{"compound": "Fe5Co3", "space_group": "Im-3m", "method": "r2SCAN", "formation energy from the elements [eV atom⁻¹]": -0.2}
{"compound": "Ni3Ti-type ZrPd3", "method": "OFR2", "remark": "doubtful: it includes the strain energy of another functional's geometry", "formation energy from the elements [eV atom⁻¹]": -0.8, "measured": "formation enthalpy -338 kJ/mol"}
{"compound": "BaSr3Mg2S4Br4", "space_group": "Amm2", "method": "AM05", "remark": "doubtful: it includes the strain energy of another functional's geometry", "formation energy from the elements [eV atom⁻¹]": -2.0}
{"compound": "Au4Si", "space_group": "C2221", "method": "HSE06", "remark": "doubtful: it includes the strain energy of another functional's geometry", "formation energy from the elements [eV atom⁻¹]": 0.0}
{"compound": "Sr2Pd3ZnAl2Ga2", "space_group": "I212121", "method": "HSE06", "formation energy from the elements [eV atom⁻¹]": -0.7}
{"compound": "BaAuBiSe3", "space_group": "P21/m", "method": "PBEsol", "formation energy from the elements [eV atom⁻¹]": -0.8}
{"compound": "HfAg8", "space_group": "I4/mmm", "method": "r2SCAN", "formation energy from the elements [eV atom⁻¹]": 0.1}
{"compound": "Hf2TaTe6", "space_group": "C2/m", "method": "optB88-vdW", "remark": "doubtful: it includes the strain energy of another functional's geometry", "formation energy from the elements [eV atom⁻¹]": -0.6}
{"compound": "PtIn5", "space_group": "I4/mcm", "method": "rev-vdW-DF2", "remark": "doubtful: it includes the strain energy of another functional's geometry", "formation energy from the elements [eV atom⁻¹]": -0.2}
{"compound": "Li2PbGeS3Se", "space_group": "Cm", "method": "r2SCAN", "remark": "doubtful: it includes the strain energy of another functional's geometry", "formation energy from the elements [eV atom⁻¹]": -0.9}
{"compound": "RaBe2P2", "space_group": "I4/mmm", "method": "r2SCAN", "formation energy from the elements [eV atom⁻¹]": -0.8}
{"compound": "Tl2Cu2GeTe4", "space_group": "Fmm2", "method": "PBEsol", "formation energy from the elements [eV atom⁻¹]": -0.1}
{"compound": "Sr3Cu2AgZn3", "space_group": "P-62c", "method": "LDA", "remark": "doubtful: it includes the strain energy of another functional's geometry", "formation energy from the elements [eV atom⁻¹]": -0.1}
{"compound": "YRhBi2", "space_group": "P4/nmm", "method": "LDA", "remark": "doubtful: it includes the strain energy of another functional's geometry", "formation energy from the elements [eV atom⁻¹]": -0.6}
{"compound": "K2CdSbH", "space_group": "P21/m", "method": "HSE06", "formation energy from the elements [eV atom⁻¹]": -0.4}
{"compound": "Ga2AlP3", "space_group": "C2", "method": "LDA", "remark": "doubtful: it includes the strain energy of another functional's geometry", "formation energy from the elements [eV atom⁻¹]": -0.5}
{"compound": "TaW2Mo", "space_group": "P4mm", "method": "PET-OMat-S (machine-learned potential)", "formation energy from the elements [eV atom⁻¹]": -0.1}
{"compound": "PtSeTe", "space_group": "P21/m", "method": "HSE06", "remark": "doubtful: it includes the strain energy of another functional's geometry", "formation energy from the elements [eV atom⁻¹]": -0.5}
{"compound": "CdZn5Se4Te2", "space_group": "P31m", "method": "SevenNet-l3i5 (machine-learned potential)", "formation energy from the elements [eV atom⁻¹]": -0.6}
{"compound": "NbMo3", "space_group": "Fm-3m", "method": "SevenNet-0 (machine-learned potential)", "formation energy from the elements [eV atom⁻¹]": -0.1}
{"compound": "La8Pt2Se2TeS3", "space_group": "C2/m", "method": "PET-MAD-S 1.6 (machine-learned potential)", "formation energy from the elements [eV atom⁻¹]": -2.0}
{"compound": "Sr3Pd6Sn3As2P", "space_group": "Fmm2", "method": "optB88-vdW", "remark": "doubtful: it includes the strain energy of another functional's geometry", "formation energy from the elements [eV atom⁻¹]": -0.8}
{"compound": "Hg2NbF6", "space_group": "P-31m", "method": "r2SCAN", "formation energy from the elements [eV atom⁻¹]": -2.6}
{"compound": "PtNi2CuAl4", "space_group": "P4mm", "method": "HSE06", "remark": "doubtful: it includes the strain energy of another functional's geometry", "formation energy from the elements [eV atom⁻¹]": -0.7}
{"compound": "SnZrBr6", "space_group": "R-3", "method": "PBEsol", "formation energy from the elements [eV atom⁻¹]": -1.3}
{"compound": "CdAl4Sb4S", "space_group": "R3m", "method": "SevenNet-0 (machine-learned potential)", "formation energy from the elements [eV atom⁻¹]": -0.3}
{"compound": "Ba3NiRu2Ir3As6", "space_group": "F222", "method": "r2SCAN", "formation energy from the elements [eV atom⁻¹]": -0.8}
{"compound": "HfTiNb2Ge2", "space_group": "I4mm", "method": "PBEsol", "formation energy from the elements [eV atom⁻¹]": -0.6}
{"compound": "PdPtGe", "space_group": "P3m1", "method": "LDA", "remark": "doubtful: it includes the strain energy of another functional's geometry", "formation energy from the elements [eV atom⁻¹]": -0.3}
{"compound": "BaPd2Ge", "space_group": "R-3m", "method": "PBEsol", "formation energy from the elements [eV atom⁻¹]": -0.6}
{"compound": "RbKCdSn", "space_group": "Amm2", "method": "PBEsol+D3", "formation energy from the elements [eV atom⁻¹]": -0.2}
{"compound": "Sn4Ge4Se5Te3", "space_group": "Pm", "method": "r²SCAN-L", "remark": "doubtful: it includes the strain energy of another functional's geometry", "formation energy from the elements [eV atom⁻¹]": -0.3}